{"compound": "A15 IrTi3", "method": "hybrid DFT (HSE06)", "calculated band gap [eV]": 0.0, "measured": "band gap = 0 eV (a metal, no gap)"}
{"compound": "tetragonal GaAgS2", "method": "TASK", "calculated band gap [eV]": 2.3, "measured": "band gap = 2.73 eV"}